1. ZrGeSi2O8 [C2, no. 5]: DFT-PBE calculated direct band gap 4.527 eV
2. SiO2 [C2/c, no. 15]: HSE06@PBE calculated direct band gap 7.514 eV; vs measured: SiO2 (P42/mnm): optical gap = 8.75 eV (single crystal, 290 K, optical absorption threshold)
3. α-Al2O3, pressurized to 10 GPa: mBJ calculated direct band gap 8.071 eV; vs measured: Al2O3 (R-3c) at ambient pressure: band gap = 8.8 eV
4. Bi2O2Se [I4/mmm, no. 139]: DFT-HSE06 calculated direct band gap 2.004 eV
5. ordered CdSe0.5Te0.5 [R3m, no. 160]: HSE06@PBE calculated direct band gap 0.927 eV
6. rhombohedral BiAlO3 [R3c], +5.4% shear strain between [0001] and [1-100]: HSE06@PBE calculated direct band gap 3.953 eV
7. Hf2ZrSiO8 [Pmm2, no. 25]: DFT-PBEsol calculated direct band gap 1.786 eV
8. B4SbP3 [P-43m, no. 215], +3% equibiaxial strain in (110): DFT-PBE calculated direct band gap 0.663 eV
9. Y2Se2Te [I-4m2]: GW (G0W0 from PBE) calculated direct band gap 1.603 eV
10. SiGe5N8 [Pm], -1.5% uniaxial strain along [010], other dimensions held: HSE06@PBE calculated direct band gap 4.147 eV
11. Sr2TiSnO6 [P4mm, no. 99]: GW (G0W0 from PBEsol) calculated direct band gap 5.354 eV
12. ordered Ga0.5Al0.5As [P-4m2, no. 115], -1.5% equibiaxial strain in (001): HSE06@PBE calculated direct band gap 2.044 eV
13. cubic LaAlO3: GW (G0W0 from PBE) calculated direct band gap 4.818 eV; vs measured: LaAlO3 (R-3c): band gap = 5.6 eV (single crystal, optical measurement)
14. SnGeSb2Te5 [R3m, no. 160]: rSCAN (remark: doubtful: the gap is so narrow that the bands may be crossed or inverted) calculated direct band gap 0.126 eV
15. ordered MgSe0.8Te0.2 [I-4m2, no. 119]: DFT (LDA) calculated direct band gap 2.108 eV
16. InBAlN3 [Cm, no. 8]: DFT-PBEsol calculated direct band gap 0.838 eV